Simulation summary

PBEsol gives CoRuAl2 (#123) a Debye temperature from elastic wave velocities of 578.8 K.
PET-OMAD-S (machine-learned potential) predicts that Al2NAs (#156) has a Hill shear modulus of 31.30 GPa, an E_VRH of 84.93 GPa, a C11 of 129.6 GPa, a C12 of 82.08 GPa, a C13 of 69.50 GPa and a C33 of 198.3 GPa.
LDA predicts that zinc sulphate (#216) has an average volume per atom of 19.2 Å^3/atom. When ZnSO4 (Pnma) is measured, the volume is 11.55 Å³/atom (diffraction).
PBE gives ordered W0.5Mo0.5N (#194) (-1.5% biaxial strain in the (0001) plane) (remark: without LO-TO splitting) a highest-frequency Γ mode without LO–TO splitting of 571 1/cm.
LDA gives Sr3HfTi2O9 (#123) a theoretical energy band gap of 1.76 eV.
PBEsol gives silver chromite (#10) a ρ of 6.910 g/cm^3, a mean nearest-neighbour (NN) spacing of 2.004 Å, a cell parameter a of 4.974 Å, a lattice parameter b of 2.961 Å, a length of lattice vector c of 6.447 Å and a conventional unit-cell parameter β of 103.8 degrees. As measured, AgCrO2 (R-3m) has a density of 6850 kg/m³.
EAM (force field) predicts that CuFeCoAu (Pmm2) (+1.6% biaxial strain in the (001) plane) has an average volume per atom of 12.8 Å^3/atom.
PET-OMat-S (machine-learned potential) predicts that MnFePt2Ni4 (#25) has an average volume per atom of 12.5 Å^3/atom.
RPBE predicts that a sheet of CoCl2 has a net spin moment of 1.00 μB per atom.
Tersoff (force field) gives SiGe (R-3m) (+2% biaxial strain in the (10-10) plane) (remark: without LO-TO splitting) a highest-frequency Γ mode without LO–TO splitting of 493 1/cm. Measurements on Si0.5Ge0.5 (diamond-type random alloy, Fd-3m) find a highest zone-centre phonon of 490 cm⁻¹ (film, 300 K, Raman scattering).
PBEsol gives barium aluminum tantalate (#225) a lowest ω_opt(Γ) (< 0 if imaginary) of 135.1 1/cm, an ε_∞ (isotropic average) of 4.712, a long-wavelength index of refraction (isotropic average) of 2.171 and a signed birefringence (n_ε − n_ω) of 0.000.
PBE+D3(BJ) predicts that gamma-gallium(II) selenide (+2% biaxial strain in the (0001) plane) has an electron effective mass m* of 0.07 m0. As measured, unstrained GaSe (hexagonal, P63/mmc) has an electron mass of 0.5 m_e (in the basal plane).
PBE predicts that copper(II) oxide (#36) has a density of states within about 0.4 eV of the Fermi energy of 1.115 states/eV per atom.
SevenNet-l3i5 (machine-learned potential) predicts that ordered Sc0.75In0.25N (#65) has an E_form of -1.37 eV/atom.
HSE06@PBE predicts that cubic perovskite SZO has a theoretical minimum vertical band gap of 5.553 eV.
PBEsol gives titanium orthosilicate (#5) (+2% biaxial strain in the (001) plane) (remark: doubtful) an electron effective mass m* of 7.10 m0.
PBE predicts that ordered PdSi0.5Ge0.5 (#26) (on the lattice of Ni2SiGe) has a theoretical energy band gap of 0.00 eV.
CHGNet 0.3.0 (machine-learned potential) predicts that Ti4FeS8 (C2/m) (at 10 GPa) has an average volume per atom of 15.3 Å^3/atom. As measured, Ti4FeS8 (C2/m) at ambient pressure has a volume of 17.82 Å³/atom (diffraction).
LDA predicts that Ba3SrTa2O9 (#164) (-1.5% biaxial strain in the (0001) plane) has an electron effective mass m* of 0.62 m0.
PET-OMAD-S (machine-learned potential) predicts that marcasite FeS2 (Pnnm) (-1% biaxial strain in the (001) plane) has an average volume per atom of 12.8 Å^3/atom. In experiments on unstrained FeS2 (Pnnm), the volume is 13.61 Å³/atom (diffraction).
non-SCC DFTB+LJ (tight binding) predicts that a freestanding sheet of molybdenum disulphide (+3% biaxial strain in its plane) has a direction-averaged hole mass m_h (harmonic mean) of 0.577 m0, a total energy per atom referenced to zero strain of 36.91 meV per atom and an average in-plane stress (tensile positive) of 6.100 N/m.
PBEsol predicts that baddeleyite-type hafnia (remark: doubtful) has a direction-averaged hole mass m_h (harmonic mean) of 2.615 m0.
PBE gives ZnHfF6 (#225) (-1.2% biaxial strain in the (110) plane) a theoretical energy band gap of 6.10 eV.
PBEsol predicts that Te2SO9 (#65) (at 4 GPa) has a density of states within about 0.4 eV of the Fermi energy of 0.233 states/eV per atom.